Q: What does PBEsol, Reuss's bound at 300 K, on the crystal relaxed again in that give for spinel CdCr2Se4 (Fd-3m)?
A: The compression modulus is 73 GPa.
Measurements on it find a bulk modulus of 81 GPa (powder, 300 K, synchrotron XRD in helium).

Q: What does r²SCAN give for tetragonal CoGa₃ (P4₂/mnm, #136)?
A: The lattice parameter along the a axis is 6.178 Å and the c-axis length is 6.400 Å.
Experimentally, it has a = 6.23, c = 6.431 Å (diffraction).